Simulation summary

Crystal  Space group  System  Theory  Remark  Result  measured
Ag2Al  Cm  -  HISS  -  density of states within about 0.2 eV of the Fermi level 0.235 states/eV per atom  -
(110) tetragonal Mn2FePtNi2 surface  P4mm  slab thickness = 3.8 Å  PBEsol  -  surface energy 2.2 J/m2  -
triclinic Na2MgH4Se2O10  P-1  Pb_Na center, site fraction 1/4  PBEsol  -  net spin moment of the cell 1 μB; largest spin moment on one atom 0.355 μB  -
V2W  -  (10-10) film, t_film ≈ 11 Å, surface ∥ parent {211}_cubic  PBEsol+DMFT  -  largest lasting moment of a d shell in the paramagnet 0.716 μB; largest instantaneous moment of a d shell 2.066 μB; mass enhancement of the quasiparticles 1.396  -
tetragonal Ba2HfSe4  I4/mmm  -  HSE06  -  formation energy -2.0 eV/atom  -
trigonal Cd6S2Se3Te  P3m1  Mg_Cd center (site 3 of 6), site fraction 1/24  HSE06  -  calculated widest gap near the Fermi level 0.679 eV; calculated gap between filled and empty levels 0.679 eV; net spin moment of the cell 0.000 μB; largest spin moment on one atom 0.000 μB  -
monoclinic Ge2TeSe4S2  Cm  -  LDA  doubtful: it includes the strain energy of another functional's geometry  formation energy -0.1 eV/atom  -
Be3ZnSe4  P-43m  Bi substituting for Se, 1 in 32  MS0  -  calculated widest gap near the Fermi level 1.866 eV; calculated gap between filled and empty levels 0.246 eV  -
(100) tetragonal Ti4N5 surface  I4/m  slab thickness = 9.9 Å  optB88-vdW  -  density of states within about 0.2 eV of the Fermi level 0.195 states/eV per atom  -
orthorhombic Cs2SeS2  Cmc2_1  O_S center, site fraction 1/12  HSE06  -  lattice constant a 7.813 Å; lattice constant b 11.08 Å; lattice constant c 8.365 Å; mean distance from the doped site to its nearest neighbour 1.754 Å; change in volume per atom -1.359 %  -
trigonal ordered Sc4.5Al1.5N  P-3m1  -  mBEEF  -  density of states within about 0.4 eV of the Fermi level 0.770 states/eV per atom  -
(010) orthorhombic TlF surface  Pmmn  slab thickness = 8.9 Å  WC  doubtful: it includes the strain energy of another functional's geometry  surface energy 0.2 J/m2  -
orthorhombic V3Cr5  Cmmm  Mn_V center (site 1 of 2), site fraction 1/12  r2SCAN  -  density of states within about 0.4 eV of the Fermi level 0.661 states/eV per atom  -
tetragonal Ti4Rh5Cu  P4/mmm  -  HSE06  -  density of states within about 0.4 eV of the Fermi level 0.566 states/eV per atom  -
(100) orthorhombic Sr2CdPAs surface  Cmc2_1  slab thickness = 8.7 Å  r²SCAN+D4  -  surface energy 1.0 J/m2  -
CePdSb  P63/mmc  -  PET-OMat-S (machine-learned potential)  -  elastic constant C44 31.32 GPa; Poisson's ratio (Hill average) 0.314; longitudinal speed of sound in a polycrystal 3.686 km/s; transverse speed of sound in a polycrystal 1.918 km/s; elastic Debye temperature 219.5 K  -
(100) tetragonal CuInSn surface  P4/nmm  slab thickness = 11.2 Å  MACE-MPA-0 (machine-learned potential)  -  surface energy 0.5 J/m2  -
(010) monoclinic Cu2SiS3 surface  -  slab thickness = 5.5 Å  HSEsol  -  calculated band gap 0.5 eV  bulk Cu2SiS3 (Cc): band gap 2.56 eV (powder)
trigonal CaYCu2Ge2  P-3m1  Y_Cu^{0} center, 24-atom host supercell, chemical potentials taken from the elemental phases  PBEsol  -  formation energy 0.6 eV  -
cubic NiAlSn  F-43m  Vac_Ni^{0} center, 24-atom supercell  SCAN+rVV10  -  density of states within about 0.4 eV of the Fermi level 0.334 states/eV per atom  -
monoclinic AuAg3  C2/m  Vac_Au^{0} center, 36-atom supercell  r²SCAN+SOC  -  density of states within about 0.4 eV of the Fermi level 0.261 states/eV per atom  -
(110) monoclinic Ca3Co4Ga2 surface  C2/m  slab thickness = 7.6 Å  HSE06  -  work function 3.2 eV  -
(100) orthorhombic AuAg surface  Pmma  slab thickness = 11.9 Å  r2SCAN  -  work function 4.8 eV  -
tetragonal Ca2Rh4InGa3  P-4m2  Vac_Ga^{0} center (5-fold site), 30-atom host supercell, chemical potentials taken from the elemental phases  r²SCAN+SOC  -  formation energy 2.7 eV  -